{"compound": "Ba2BiInO6", "space_group": "Fm-3m, #225", "method": "HSE", "calculated Eg^dir [eV]": 0.88}
{"compound": "Li7TaO6", "space_group": "P-1", "method": "HSE", "calculated Eg^dir [eV]": 6.30}
{"compound": "YScS3", "space_group": "Cmcm, #63", "method": "r²SCAN", "calculated Eg^dir [eV]": 1.27}
{"compound": "CdGa2SiAs4", "space_group": "I-42m, #121", "method": "HSE", "calculated Eg^dir [eV]": 1.26, "calculated SOC-corrected band gap [eV]": 1.18}
{"compound": "SnTeO4F2", "space_group": "P-421m, #113", "method": "HSE", "calculated Eg^dir [eV]": 3.38, "calculated SOC-corrected band gap [eV]": 3.39}
{"compound": "K2Ra2BaO4", "space_group": "R-3m", "method": "HSEsol", "calculated Eg^dir [eV]": 3.49, "calculated SOC-corrected band gap [eV]": 3.19, "density [g/cm^3]": 6.27}
{"compound": "Th3ZrO8", "space_group": "R-3m, #166", "method": "HSE", "calculated Eg^dir [eV]": 5.60, "calculated SOC-corrected band gap [eV]": 5.57}
{"compound": "Mg4N2Se", "space_group": "Fd-3m, #227", "method": "HSE", "calculated Eg^dir [eV]": 3.28, "calculated SOC-corrected band gap [eV]": 3.25}
{"compound": "Bi2MgS4", "space_group": "Fd-3m", "method": "r2SCAN+rVV10", "calculated Eg^dir [eV]": 2.50}
{"compound": "ZnGa3ON3", "space_group": "P1", "method": "HSE", "calculated Eg^dir [eV]": 2.65, "calculated SOC-corrected band gap [eV]": 2.65}
{"compound": "LiBaSr2Mg2CuP4", "space_group": "P3, #143", "method": "HSE", "calculated Eg^dir [eV]": 1.79, "calculated SOC-corrected band gap [eV]": 1.28, "density [g/cm^3]": 3.64, "decomposition energy (negative if stable) [meV/atom]": 20}
{"compound": "AgMgBeAlSe4", "space_group": "I-4", "method": "HSE", "calculated Eg^dir [eV]": 3.18}
{"compound": "Ca4Cd2As2Te3", "space_group": "P-3m1, #164", "method": "HSE", "calculated Eg^dir [eV]": 1.54, "calculated SOC-corrected band gap [eV]": 1.34}
{"compound": "Zn3CoSe4", "space_group": "I-42m, #121", "method": "HSE", "calculated Eg^dir [eV]": 2.79, "calculated SOC-corrected band gap [eV]": 2.71}
{"compound": "Tb2FeSe4", "space_group": "Pnma, #62", "method": "HSE", "remark": "4f levels left out", "calculated Eg^dir [eV]": 2.28}
{"compound": "LiAlSnSiN4", "space_group": "P21/c, #14", "method": "HSE", "calculated Eg^dir [eV]": 3.76}
{"compound": "Ba2CaO3", "space_group": "P-3m1, #164", "method": "HSE", "calculated Eg^dir [eV]": 3.79}
{"compound": "Na2Ba2(O2)3", "space_group": "C2/m", "method": "HSE", "calculated Eg^dir [eV]": 4.36, "calculated SOC-corrected band gap [eV]": 4.36}
{"compound": "Hf3O3N2", "space_group": "Cmcm, #63", "method": "r2SCANh", "calculated Eg^dir [eV]": 4.64, "calculated SOC-corrected band gap [eV]": 4.49, "density [g/cm^3]": 9.13, "decomposition energy (negative if stable) [meV/atom]": 26}
{"compound": "Ni2W(CN)8", "space_group": "I4/mcm", "method": "HSE", "calculated Eg^dir [eV]": 2.53}
{"compound": "MgZnO2", "space_group": "Pna21", "method": "HSE", "calculated Eg^dir [eV]": 3.87, "density [g/cm^3]": 4.26, "decomposition energy (negative if stable) [meV/atom]": 40, "observed": "MgZnO2 (alloy, P63mc): band gap 4.5 eV (film)"}
{"compound": "Li3Zn4NbS8", "space_group": "P-4, #81", "method": "HSE", "calculated Eg^dir [eV]": 2.21}
{"compound": "Ba2Ca3B2C3N4", "space_group": "Fmmm, #69", "method": "HSE", "calculated Eg^dir [eV]": 1.57, "calculated SOC-corrected band gap [eV]": 1.24}
{"compound": "CeNb3O9", "space_group": "Pna21, #33", "method": "HSE", "calculated Eg^dir [eV]": 1.78}
{"compound": "PbCdI4", "space_group": "I41/a, #88", "method": "HSE", "calculated Eg^dir [eV]": 3.25}
{"compound": "Y2Ni2O7", "space_group": "Fd-3m, #227", "method": "r²SCAN", "calculated Eg^dir [eV]": 1.06}
{"compound": "YCuOBr2", "space_group": "P4/nmm, #129", "method": "HSE", "calculated Eg^dir [eV]": 3.23, "calculated SOC-corrected band gap [eV]": 3.15}
{"compound": "ZnIn2TiO6", "space_group": "Pmmn, #59", "method": "HSE", "calculated Eg^dir [eV]": 4.05}
{"compound": "AgAu2In3O6", "space_group": "C2/m", "method": "HSE", "calculated Eg^dir [eV]": 2.27, "calculated SOC-corrected band gap [eV]": 1.12}
{"compound": "Li2Ga2TiGeO8", "space_group": "R3, #146", "method": "HSE", "calculated Eg^dir [eV]": 5.61, "calculated SOC-corrected band gap [eV]": 5.61}
{"compound": "LiNbSeS", "space_group": "Pnma", "method": "HSE", "calculated Eg^dir [eV]": 1.52, "calculated SOC-corrected band gap [eV]": 1.06}
{"compound": "ZnGeF6", "space_group": "R-3, #148", "method": "HSE", "calculated Eg^dir [eV]": 7.31, "calculated SOC-corrected band gap [eV]": 7.27}